Within r2SCAN, a (0001) slab of DyNi4B (P6/mmm, No. 191) (NSP calculation) is found to have a surface energy per unit area of 2.06 J m⁻².

KAsP2O7 (P21/c, No. 14) was studied in r2SCAN, where its net magnetic moment μ equals 0.00 Bohr magnetons per atom.

YGeSbTe4 (Pnma, No. 62) (temperature: 900, bands: hse06, carriers: holes, doping: 19) was studied in AMSET without the carriers' screening of phonons (r²SCAN's bands fitted to HSE06's, with spin-orbit coupling), where its p-type carrier mobility at 900 K computed with AMSET equals 20 cm²/(V s), its hole mobility μ_h at 900 K along the second-highest-mobility axis (AMSET) equals 19 cm²/(V s), its Fröhlich scattering fraction for holes in the impurity-free crystal at 900 K equals 89 %, its intrinsic hole–polar-phonon scattering rate at 900 K equals 154.5 per ps, its AMSET-calculated mobility at 900 K for a hole concentration of 10¹⁹ cm⁻³ equals 19 cm²/(V s) and its AMSET electrical conductivity at 900 K for a hole concentration of 10¹⁹ cm⁻³ equals 35 S/cm.

Within r2SCAN, Tl2Zn3Te4 (P-3m1, No. 164) is found to have a net magnetic moment μ of 0.00 Bohr magnetons per atom.

Be2Ga4Sn2SiO14 (P1) was studied in HSE06, where its calculated energy band gap equals 4.49 eV.

Within r2SCAN, KV6S8 (P-6) is found to have a calculated E_g^dir of 0.43 eV.

When BP (F-43m) is measured, the thermal conductivity is 350 W/(m K) (300 K). Within r²SCAN+rVV10, cubic boron phosphide (temperature: 300) is found to have a highest principal lattice thermal conductivity (LTC) at 300 K from an r2SCAN phonon BTE calculation of 481.61 W/mK, a κ_L (avg., isotopically pure, 300 K, r2SCAN-BTE) of 537.44 W/mK, a four-phonon contribution to the total scattering rate of heat-carrying phonons at 300 K (BTE, r2SCAN) of 2.0 %, a phonon mean free path at 50% cumulative lattice thermal conductivity at 300 K (BTE, r2SCAN) of 627.9 nm, a lattice thermal conductivity along the a axis at 300 K from the Boltzmann transport equation with r2SCAN of 481.61 W/mK and a phonon thermal conductivity along b at 300 K from r²SCAN Boltzmann transport calculations of 481.61 W/mK.

CuMg2Se6 (Pnnm, No. 58) was studied in r²SCAN+rVV10, where its bulk resistivity times mean free path, ρ_0λ equals 36.1 10⁻¹⁶ Ω m², its best-axis ρλ product equals 32.2 10⁻¹⁶ Ω m², its ρ_0λ along the worst transport axis equals 40.7 10⁻¹⁶ Ω m² and its signed spin polarisation of the current (majority +, minority −) equals -12 %.

Within Boltzmann equation in the hybrid HSE06, Sr3WO6 (P21/c) (temperature: 300) is found to have an average κ_L at 300 K (HSE06, BTE) of 1.68 W/mK, a lowest directional lattice thermal conductivity at 300 K from the Boltzmann transport equation with HSE06 of 1.57 W/mK, a lattice thermal conductivity anisotropy ratio κ_max/κ_min at 300 K (BTE, HSE06) of 1.14, a mode-averaged relative phonon linewidth ⟨Γ/ω⟩ (HSE06 + BTE, 300 K) of 4.80 % and a HSE06 BTE fraction of phonon thermal conductivity arising from intermode tunneling at 300 K of 27.40 %.

NiBe2Al4 (Cmcm, No. 63) was studied in r2SCAN, where its highest Γ-point phonon frequency without LO–TO splitting equals 500 cm^-1, its minimum optical vibrational frequency equals 11 cm^-1 and its RMS phonon frequency equals 308 cm^-1.

Within r2SCAN, Sr3Ti3O8 (Pmma, No. 51) is found to have a ΔE_f of -3.30 eV/atom.

CaRe6Si4 (P-6m2, No. 187) was studied in r2SCAN, where its net magnetic moment μ equals 0.00 Bohr magnetons per atom.

In3Se (R-3m, No. 166) was studied in r²SCAN+rVV10, for the best-conducting or the mean polarisation, where its first plasmon energy E_p (best-conducting or mean polarisation) equals 12.66 eV.

La3Pd7Au2 (P4/mmm) (spin-orbit: if heavy) was studied in the Boltzmann equation for a metal (on r²SCAN's electron-phonon coupling, with PBEsol's spin-orbit correction), where its resistivity due to electron-phonon scattering at 300 K equals 5.63 μΩ cm, its r2SCAN electron-phonon resistivity at 300 K in the lowest-resistivity direction, including any SOC correction equals 5.51 μΩ cm, its resistivity along the most resistive direction divided by that along the least resistive (r²SCAN, any spin-orbit correction included) equals 1.07, its electronic mean free path ℓ at T = 300 K from r²SCAN, with any spin–orbit coupling correction included equals 61.2 nm, its Drude relaxation time at 300 K (r2SCAN, with any spin-orbit correction) equals 60.9 fs and its r2SCAN resistivity of a square wire of width 8 nm at 300 K, including any spin-orbit correction equals 21.5 μΩ cm.

Li2Ta2OSF8 (P4/n, No. 85) was studied in r²SCANh (remark: without LO-TO splitting), where its highest phonon wavenumber at q = 0 (without LO–TO splitting) equals 919 cm^-1.

Within Boltzmann equation in r²SCAN, Th2CdP2O2 (P-4m2, No. 115) (temperature: 300) is found to have an isotropic average of the lattice thermal conductivity tensor at 300 K (Boltzmann transport, r2SCAN meta-GGA) of 7.26 W/mK, a lowest directional κ_L at 300 K (r2SCAN) of 4.12 W/mK, a lattice thermal conductivity anisotropy κ_max/κ_min at 300 K (r2SCAN) of 2.1, a mean relative phonon linewidth at 300 K (r2SCAN) of 1.6 % and a fraction of the phonon thermal conductivity carried by interband tunneling at 300 K (r2SCAN BTE) of 1.93 %.

Within r2SCAN, the (10-14) surface of CdGe4Si4S (R3m) (remark: may be polar) is found to have a surface energy per unit area of 1.14 J m⁻².

Within r2SCAN, the (01-12) surface of Nb9Ge2Sb (P-3c1) is found to have a surface energy per unit area of 2.06 J m⁻².

Within optB86b-vdW, PbC2NH8I2Br (P1) is found to have a crystallographic density D_x of 3.84 g/cc and a ΔE vs. competing phases of 53 meV per atom.

A (001) slab of BiTeSe3 (P21/m, No. 11) was studied in r²SCAN+rVV10 (remark: perhaps lowered by a distortion), where its surface energy per unit area equals 0.19 J m⁻².

The (0001) surface of CoZn3 (P63/mmc) was studied in r2SCAN, where its electron work function equals 4.52 eV.

The (312) surface of Mo2Si (I4/mcm) was studied in r2SCAN, where its electron work function equals 4.47 eV.

Within HSE06, BaPbHf2(BO3)4 (R32) is found to have a calculated E_g^dir of 5.85 eV and a bandgap calculated with spin–orbit coupling (SOC) of 5.13 eV.

In the lab, WO2 (MoO2 type, monoclinic, P21/c) shows a density of 10.82 g/cm³ (X-ray). tungsten dioxide (P63/mmc, No. 194) was studied in r²SCAN+U, where its crystallographic density D_x equals 9.95 g/cc and its ΔE vs. competing phases equals 163 meV per atom.

Experiment gives CuIn5S8 (alloy, Fd-3m) a smallest direct gap of 1.62 eV (300 K, photoresponse edge of a surface barrier). CuIn5S8 (F-43m) was studied in HSE06, where its calculated E_g^dir equals 1.16 eV.

Within a Pourbaix diagram (r²SCAN, with tabulated energies of ions and oxides), Sr4TiTa3O12 (P4/mmm, No. 123) (pH: 7) is found to have a thermodynamic driving force for aqueous decomposition at pH 7 and a potential of 1.23 V of 0.47 eV/atom, a mole fraction of constituent elements other than O and H leached or evolved as gas at 1.23 V, pH 7 of 41 % and a volume of oxygen-bearing solid decomposition products relative to the original volume at 1.23 V and pH 7 of 0.7.

The (10-13) surface of Sc2Os3Si (P63/mmc) was studied in r2SCAN, where its surface energy per unit area equals 2.13 J m⁻².

V9CON7 (P-6m2, No. 187) was studied in r2SCAN, where its compression modulus equals 345 GPa.

Sc3TiRh4AsTe3 (P-42m, No. 111) (gap: HSE06, wavelength: 365, period: 100, width: 30, height: 150) was studied in r²SCAN with the gap of HSE06, with independent particles, where its optical constant n of the film at a wavelength of 365 nm equals 3.72 and its extinction coefficient k of the film at 365 nm equals 2.46.

SnGeBr8 (F-43m, No. 216) was studied in DD-r²SCANH with spin-orbit coupling, where its calculated energy band gap equals 4.40 eV.

LaZn2Si2 (I4/mmm, No. 139) was studied in r2SCAN, where its shear modulus of elasticity equals 40 GPa and its Young's modulus equals 105 GPa.

BSb3N (P321, No. 150) was studied in PBEsol, where its calculated energy band gap equals 0.00 eV.